Simulation summary

cubic antiperovskite Mg3AsN by phonons at Γ and the response to a field (r2SCAN+rVV10) -> static permittivity, as AMSET was given it 29.3, polar phonon's effective energy 42 meV
Y6SbP4 (space group No. 63) by r²SCAN -> ratio of the second-greatest to the greatest of the three principal plasma energies 1, share of sunlight that a flat surface absorbs 62 %, transmittance of daylight through a film 10 nm thick 46 %, plasmonic quality −ε1/ε2 at 633 nm 0.00, reflectance at 633 nm 29 %, contrast of the reflectance between polarisations at 633 nm 4 points
1T-HfS2 (space group P-3m1) by Boltzmann equation in r2SCAN+D4 -> share of the lattice thermal conductivity that is tunnelling between modes at 300 K by the Boltzmann equation in r2SCAN 0.67 %, mean lattice thermal conductivity at 300 K by the Boltzmann equation in r2SCAN 13.04 W/(m K), mean width of the phonons, as a share of their frequency, in r2SCAN with dispersion forces at 300 K 2.9 %, lattice thermal conductivity in its worst direction at 300 K by the Boltzmann equation in r2SCAN 1.97 W/(m K), ratio of the lattice thermal conductivity in r2SCAN with dispersion forces at 300 K in the best direction to that in the worst 9.4
(101)-oriented Pd5AlSb surface (space group No. 62) by r²SCAN -> surface energy 1.38 J/m²
La(CN2)Cl (space group No. 11) by HSE06 -> volume 16.0 Å³ per atom [experimental value: volume = 15.92 Å³/atom (diffraction)]
CdBeTe2 (space group No. 115) by r2SCAN+rVV10 -> theoretical Kane energy of the transition across the least direct gap 8.51 eV
TiSnO4 (space group Cmm2), (100) surface by r²SCAN -> surface energy 1.24 J/m²
LaGaTe2 (space group No. 11) by r2SCAN+rVV10 -> density 6.56 g/cm³, energy above competing phases 23 meV/atom, cohesive energy 4.33 eV/atom
Nb2Mn3Ir (space group P63/mmc) by r²SCAN -> net magnetic moment 0.00 μB per atom
TaSbO5 (space group No. 9) by r2SCAN+rVV10 -> theoretical band gap 3.17 eV
Li2HgBi (space group No. 216) by G₀W₀@r2SCAN -> narrowing of the bands at the Fermi level by G0W0 from r2SCAN 1 %, occupied bandwidth by G0W0 from r2SCAN 6.15 eV, quasiparticle weight Z at the Fermi level by G0W0 from r2SCAN 0.727
(10-1)-oriented Pd3AgBi surface (space group No. 11) by r2SCAN+rVV10 -> work function 4.49 eV
Ir2SnSb (space group P-6m2) by r2SCAN+rVV10, with independent particles -> film's extinction coefficient k at 193 nm 2.43, film's refractive index n at 193 nm 1.82, thickness for an optical density of 3 at 193 nm 44 nm
Mg2ZnS3 (space group No. 9) by HSE06 -> theoretical least direct gap 4.12 eV
Ta3Te4Se2 (space group No. 12) by r2SCAN+rVV10 -> formation energy -0.59 eV per atom
(114)-oriented SrZnBi2 surface (space group No. 139) by r²SCAN -> surface energy 0.53 J/m²